DFT results

PET-OMat-S (machine-learned potential) predicts that LiBiTiSnO6 (space group No. 146) (+1.5% uniaxial strain along [11-20]) has a volume per atom of 12.5 Å3/atom. In experiments on SiC (P3m1), the volume is 10.35 Å³/atom (diffraction). PET-OMat-S (machine-learned potential) predicts that 21R-SiC has a volume per atom of 10.5 Å3/atom. r2SCAN gives 4H-GeC (space group P63mc) (-1% biaxial strain in the (0001) plane) a volume per atom of 11.7 Å3/atom. LDA predicts that HgNSe3 (space group C2/m) has a volume per atom of 20.4 Å3/atom. CHGNet 0.3.0 (machine-learned potential) gives Hf3NbO8 (space group No. 38) (+0.75% biaxial strain in the (001) plane) a volume per atom of 11.3 Å3/atom. PET-OMat-S (machine-learned potential) predicts that Sn5STe4 (space group No. 139) has a volume per atom of 31.4 Å3/atom. PET-OMat-S (machine-learned potential) gives Ta3Nb2C5 (space group C2/m) (-1.2% biaxial strain in the (001) plane) a volume per atom of 11.1 Å3/atom. As measured, unstrained Ge (Fd-3m) has a volume of 22.63 Å³/atom (298 K, diffraction). Tersoff (force field) gives Ge (space group No. 206) (-2% biaxial strain in the (111) plane) a volume per atom of 20.5 Å3/atom. LDA gives ZnGeSi2N4 (space group No. 82) a volume per atom of 10.9 Å3/atom. MACE-MPA-0 (machine-learned potential) gives Pb2HfTiO6 (space group No. 99) a volume per atom of 13.8 Å3/atom. PBE predicts that SrHfBi2Sb4 (space group P4/mmm) (at 4 GPa) has a volume per atom of 27.0 Å3/atom. PBEsol gives HfTaSi2 (space group Pmmm) a volume per atom of 16.2 Å3/atom. PBEsol gives CsKAgScCl6 (space group No. 129) a volume per atom of 26.9 Å3/atom. Measurements on BaTiO3 (R3m) find a volume of 12.84 Å³/atom (diffraction). rigid-ion Morse (force field) gives rhombohedral BaTiO3 (space group No. 160) (remark: doubtful) a volume per atom of 12.8 Å3/atom. Measurements on CsPbI3 (Pnma) find a volume of 44.51 Å³/atom (295 K, diffraction). PBEsol predicts that delta-CsPbI3 (space group No. 62) has a volume per atom of 43.4 Å3/atom. PET-MAD-S 1.6 (machine-learned potential) predicts that Ge9Si (space group No. 160) (+1.5% biaxial strain in the (10-10) plane) has a volume per atom of 23.1 Å3/atom. PBE gives Mg2GaAl3O8 (space group No. 12) (-0.8% biaxial strain in the (100) plane) a volume per atom of 9.7 Å3/atom. PET-MAD-S 1.6 (machine-learned potential) predicts that Na2Ni2CS (space group P4mm) (+1% biaxial strain in the (001) plane) (remark: doubtful: it relaxed to a cell whose proportions differ from the given one's by over 8%) has a volume per atom of 18.1 Å3/atom. PET-MAD-S 1.6 (machine-learned potential) predicts that OsRuAs4 (space group No. 10) (-0.75% uniaxial strain along [001]) has a volume per atom of 17.0 Å3/atom. r2SCAN gives PtNi3GeSi3 (space group Pm) (+3% uniaxial strain along [100]) a volume per atom of 13.2 Å3/atom. PBE+D3(BJ) predicts that In2TeP (space group Imma) (at 2 GPa) has a volume per atom of 24.6 Å3/atom. MACE-MPA-0 (machine-learned potential) predicts that MoSiC2 (space group No. 115) has a volume per atom of 11.6 Å3/atom. GFN1-xTB (tight binding) predicts that In4PAs2Sb (space group No. 156) has a volume per atom of 29.1 Å3/atom. PBE gives MoNbN2 (space group R-3m) a volume per atom of 10.5 Å3/atom. PBEsol gives Ta3Al3C5 (space group No. 194) (at 5 GPa) a volume per atom of 10.8 Å3/atom. Experiment gives unstrained Y2O3 (Ia-3) a volume of 14.90 Å³/atom (295 K, diffraction). PBEsol gives A-type Y2O3 (space group No. 164) (+3% biaxial strain in the (11-20) plane) a volume per atom of 13.7 Å3/atom. Experimentally, ZnS (10-layer polytype, P63mc) has a volume of 19.76 Å³/atom (diffraction). LDA gives ZnS (space group No. 180) a volume per atom of 16.9 Å3/atom. r2SCAN gives AgHgO (space group P4/mmm) (at 2.5 GPa) a volume per atom of 17.5 Å3/atom. In experiments on Ni3Mn (Pm-3m), the volume is 11.60 Å³/atom (diffraction). TPSS gives L12 Ni3Mn a volume per atom of 11.0 Å3/atom. In the lab, Ag (Fm-3m) shows a volume of 17.05 Å³/atom (293 K, diffraction). PBEsol gives Ag (space group No. 166) a volume per atom of 16.7 Å3/atom. In the lab, unstrained TiSi2 (Fddd) shows a volume of 14.14 Å³/atom (diffraction). PBE gives C49 TiSi2 (space group No. 63) (-2% uniaxial strain along [010]) a volume per atom of 14.1 Å3/atom. PBE gives Cd2SeTe (space group No. 115) a volume per atom of 33.1 Å3/atom.